FeCrH (Pmma, No. 51) by HSE06 hybrid DFT → average DOS within approximately ±0.2 eV of the Fermi level 0.489 states/eV per atom
SnSi7C2 (Cm, No. 8) by MACE-MPA-0 (machine-learned potential) → lowest zone-center optical phonon frequency (negative if imaginary) 97.57 cm-1
VNbCaO6 (P1, No. 1) by r2SCAN meta-GGA → strong optical absorption onset E_onset at 10 μm⁻¹ 3.077 eV, n at 589 nm 2.407, extinction coefficient at 589 nm 0.000, n at 193 nm 2.016
Zn2HgMgTe4 (C2, No. 5) by PBE0 → calculated band gap 2.34 eV
Ag2MgSiTe3S (P1, No. 1) by HSE06 hybrid DFT → electron band mass 0.18 m₀
D022 Ni3Nb, biaxial ε_∥ = -1.5%, (001) plane by DFT (PBEsol) → mean atomic volume 11.7 A^3/atom; vs experiment: unstrained Ni3Nb (I4/mmm): volume = 12.14 Å³/atom (diffraction)
BaHfP2O8 (P-3m1) by MACE-MPA-0+D3(BJ) (machine-learned potential) (remark: without LO-TO splitting) → highest Γ-point phonon frequency 1151 cm-1
TiSHBr (R3m, No. 160) by r²SCAN+D3(BJ) → enthalpy of formation -1.18 eV per atom
BiPtBaO6 (P-31c, No. 163) by SevenNet-l3i5 (machine-learned potential) → polycrystalline transverse sound velocity 2.132 km/s, Debye temperature (elastic) 275.9 K
In2Au4SbBi (Fmmm, No. 69) by DFT (PBEsol) → unit-cell edge length c 11.42 angstrom, crystal density 12.13 g cm⁻³, mean nearest-neighbour (NN) spacing 2.829 angstrom
H2Ca2O3 (P-3m1, No. 164), -1.6% strain applied along the [11-20] axis by r²SCAN+rVV10 (remark: doubtful) → m_h* (harmonic average over directions) 1.496 m₀
Pd7Ge2Si2 (P3m1, No. 156) by DFT (PBEsol) → average DOS within approximately ±0.4 eV of the Fermi level 0.340 states/eV per atom